Simulation summary

ordered In0.5Al0.5Ag3 (space group P4/mmm, #123) was studied in SevenNet-l3i5 (machine-learned potential), where its bulk modulus equals 89 GPa.

SrPbSnO4 (space group Cmcm) was studied in PBEsol, where its energy of formation equals -1.9 eV per atom.

the molybdenum ruthenium cobalt silicide MoRuCoSi3 (space group Pmm2, #25) was studied in PET-OMat-S (machine-learned potential) (remark: without LO-TO splitting), where its top optical phonon equals 356 cm⁻¹.

Ta2WRu4Co intermetallic (space group C2/m, #12) was studied in PET-OMat-S (machine-learned potential), where its bulk modulus equals 254 GPa.

Within r2SCAN+D3(BJ), C14H4S12 (space group P-1, #2) is found to have a longest distance from C to its first shell of neighbours of 1.354 Å.

the beryllium gallium telluride BeGa2Te4 (space group I-4, #82) (biaxially strained by +1% in the (001) plane) was studied in HSE06, where its strain normal to the (001) plane equals -0.801 %.

H6InGaN2F6 (space group Cm, #8) (biaxially strained by -2% in the (001) plane) was studied in mBJ (remark: doubtful), where its hole mass (harmonic mean over directions) equals 4.677 m_e.

Within PBEsol, Nb2WSi3C6 (space group P3m1, #156) (ε_[1-100] = -1%, uniaxial) is found to have a volume of 12 Å³ per atom.

Within PET-OMat-S (machine-learned potential), the niobium molybdenum fluoride NbMoF6 (space group P4/mmm, #123) is found to have an elastic constant C44 of 6.04 GPa and a Poisson's ratio (Hill average) of 0.355.

the titanium rhodium bismuth arsenide Ti4Rh4Bi3As (space group P-43m, #215) was studied in r2SCAN, where its onset of strong absorption (10 per μm) equals 1.676 eV, its reflectance at 589 nm equals 60.08 %, its refractive index at 589 nm equals 6.159, its extinction coefficient at 589 nm equals 3.234 and its extinction coefficient at 193 nm equals 2.198.

Cu2NiSn (space group P4/mmm) (-4.5% uniaxial strain along [110]) was studied in WC, where its volume equals 13 Å³ per atom. In the lab, unstrained Cu2NiSn (Fm-3m) shows a volume of 13.26 Å³/atom (diffraction).

bcc Sr (biaxially strained by -0.75% in the (111) plane) was studied in LDA, where its volume equals 47 Å³ per atom. As measured, unstrained Sr (Fm-3m) has a volume of 56.32 Å³/atom (diffraction).